DFT results

1. Ag2ZnI4 (I-42m): r2SCAN+rVV10 cell volume per atom 35.2 Å3/atom
2. MoNi3Pt2 (C2/m): DFT (r2SCAN) total DOS at the Fermi energy calculated with SOC 0.92 per eV per atom
3. Ba2OTe (P4/nmm): r2SCAN+rVV10 Pugh ratio (K/G) 2.25, longitudinal sound velocity v_L 3.44 km s⁻¹, transverse sound velocity 1.82 km s⁻¹, mean sound speed 2.03 km s⁻¹, Θ_D 191 K, minimum lattice contribution to the thermal conductivity 0.39 W m-1 K-1; vs experiment: Debye temperature = 158 K (calorimetric, T^3 term of heat capacity)
4. LiNpMo2O8 (C2): r2SCAN+U O 2p electron count per atom (filled states) 4.8, band center ε_2p − E_VBM of occupied O states -4.72 eV
5. Hf2Zr3Rh2 (C2/m): DFT (r2SCAN) average net Bader charge per Hf atom 0.79 e, average net Bader charge per Zr atom 0.95 e, average net Bader charge per Rh atom -2.22 e
6. Co5In (Cmmm): DFT (r2SCAN) absorptive part of the interband relative permittivity at 3 eV 12, absorptive part of the interband relative permittivity at 5 eV 5.5
7. Y7Au2S2 (Imm2): DFT (r2SCAN) average Bader volume of Y 19.7 Å³, average Bader volume of Au 39.7 Å³, average Bader volume of S 29.0 Å³
8. Ca6HfO8 (Fm-3m): DFT (r2SCAN) energy separation between the two highest valence bands 0.00 eV
9. SrLaNiRuO6 (Pc): r2SCAN+U hole effective mass perpendicular to the ab plane 3.4 mₑ, effective mass of holes in the a direction 21 mₑ, hole effective mass along b 33 mₑ
10. AgPdAuO4 (Imma): DFT (r2SCAN) elastic shear modulus 22.0 GPa, modulus of elasticity 62.3 GPa, ν 0.42, density 8.45 g/cc, inverse volume compressibility 122 GPa, A^U 4.0
11. Ba2Mg5Sn3 (Ibam): hybrid DFT (HSE06) theoretical energy gap 0.00 eV
12. Ba2Sr3Au4 (P2_1/c): DFT (r2SCAN) average net Bader charge per Ba atom 1.17 e, average net Bader charge per Sr atom 1.29 e, average net Bader charge per Au atom -1.55 e
13. Ag2Sn (C2/m): DFT (r2SCAN) EFG tensor eigenvalue V_zz for Sn 5.77 ×10²¹ V/m², Sn quadrupolar asymmetry parameter η_Q 0.83
14. C15H12N2O3 (P2_1): r2SCAN+rVV10 energy above hull (E_hull) 315 meV/atom, cohesive energy E_c 5.14 eV/atom, density 1.40 g/cc
15. MnSn2Br6 (C2/m): r2SCAN+U+rVV10 separation of the two highest valence bands in the VBM spin channel 0.00 eV
16. V2PdPt9 (P4/mmm): DFT (r2SCAN) largest sphere-integrated spin magnetisation 1.38 Bohr magnetons
17. K2CuP3S9 (P2_1/c): r2SCAN+rVV10 electron effective mass along b 0.78 mₑ, effective mass of electrons along the ab-plane normal 1.6 mₑ, electron effective mass along [100] 4.0 mₑ
18. YScSn2 (Pmc21): DFT (r2SCAN) EFG tensor eigenvalue V_zz for Y -1.21 ×10²¹ V/m², Y quadrupolar asymmetry parameter η_Q 0.75, EFG tensor eigenvalue V_zz for Sc 0.41 ×10²¹ V/m², Sc quadrupolar asymmetry parameter η_Q 0.10, unsigned quadrupole coupling constant (QCC) of Sc 2.19 MHz, highest NQR transition frequency for Sc 0.468 MHz
19. La2O2(SeO3) (Pc): r2SCAN shifted to the HSE06 gap direct absorption onset at α = 1 μm⁻¹ 5.24 eV, theoretical onset energy in excess of the band gap E_g 0.28 eV, direct absorption onset at α = 10 μm⁻¹ 5.91 eV, direct absorption coefficient at 589 nm 0.00 per μm, ideal solar cell efficiency for a 0.5 μm thick absorber with direct absorption only 0.0 %
20. NiSbTe (Pmn2_1): DFT (r2SCAN) (remark: metallic, and in good metals electrons carry most of the heat) electronic contribution to the thermal conductivity at 300 K (Wiedemann–Franz law) 38 W m-1 K-1, Pugh ratio (K/G) 2.08, longitudinal sound velocity v_L 4.29 km s⁻¹, transverse sound velocity 2.32 km s⁻¹, mean sound speed 2.59 km s⁻¹, Θ_D 275 K, minimum lattice contribution to the thermal conductivity 0.63 W m-1 K-1
21. AmS2O9 (P-1): DFT (r2SCAN) saturation magnetisation μ_0M_s 0.21 T
22. NiAu2Zn (P4mm): DFT (r2SCAN) Ni 3d projected DOS at the Fermi level (states/eV per Ni atom) 0.77, Au 5d projected DOS at the Fermi level (states/eV per Au atom) 0.091, Zn 3d projected DOS at the Fermi level (states/eV per Zn atom) 0.010
23. ordered In0.5Al0.5S (C2/c): r2SCAN+rVV10 elastic constant C46 -7.0 GPa
24. KLiCdO2 (C2/m): r2SCAN shifted to the HSE06 gap theoretical onset energy in excess of the band gap E_g 0.06 eV, direct absorption onset at α = 10 μm⁻¹ 3.47 eV, direct absorption coefficient at 589 nm 0.00 per μm, ideal solar cell efficiency for a 0.5 μm thick absorber with direct absorption only 8.7 %
25. RbLiTeCl6 (P312): r2SCAN shifted to the HSE06 gap + spin-orbit coupling direct absorption onset at α = 1 μm⁻¹ 3.52 eV, theoretical onset energy in excess of the band gap E_g 0.01 eV, direct absorption onset at α = 10 μm⁻¹ 3.55 eV, direct absorption coefficient at 589 nm 0.00 per μm, ideal solar cell efficiency for a 0.5 μm thick absorber with direct absorption only 1.2 %
26. BaNbSbO6 (P-31c): DFT (r2SCAN) unsigned quadrupole coupling constant (QCC) of Nb 18.2 MHz, highest NQR transition frequency for Nb 3.04 MHz, EFG tensor eigenvalue V_zz for Sb -0.147 ×10²¹ V/m², Sb quadrupolar asymmetry parameter η_Q 0.00, unsigned quadrupole coupling constant (QCC) of Sb 1.93 MHz, highest NQR transition frequency for Sb 0.580 MHz
27. C12H15FN2O4 (C2): r2SCAN+rVV10 theoretical energy gap 3.54 eV
28. LaAuAl (Imm2): DFT (r2SCAN) average net Bader charge per La atom 1.48 e, average net Bader charge per Au atom -2.10 e, average net Bader charge per Al atom 0.61 e
29. Ca3PdSi3 (Cmcm): DFT (r2SCAN) absorption cross section per unit volume of a small sphere in water from 400 to 700 nm 18 μm²/μm³, absorption cross section per unit volume of a small sphere in water from 700 to 1350 nm 4.4 μm²/μm³
30. MnTaO3F (P-1): r2SCAN+U shifted to the HSE06 gap RI (long-wavelength limit) 1.90, electronic contribution to the dielectric constant 3.63, real part of the complex refractive index at 589 nm 1.94, birefringence in the long-wavelength limit 0.142, birefringence (λ = 589 nm) 0.151, Abbe number (ν_d) 35
31. Pt7Ga3 (C2/m): DFT (r2SCAN) DOS at E_F 0.34 per eV per atom
32. Sc6C2PS3 (C2/m): DFT (r2SCAN) EFG tensor eigenvalue V_zz for C 0.07 ×10²¹ V/m², C quadrupolar asymmetry parameter η_Q 0.31, EFG tensor eigenvalue V_zz for P 0.53 ×10²¹ V/m², P quadrupolar asymmetry parameter η_Q 0.16